Calculated properties

When unstrained CeO2 (cubic fluorite, Fm-3m) is measured, the smallest direct gap is 3.27 eV (powder, UV-vis absorption). With PBE+D3, we obtain for ceria (CeO2) (Fm-3m) (+4.5% uniaxial strain along [111], other dimensions held) a calculated smallest direct gap of 1.849 eV.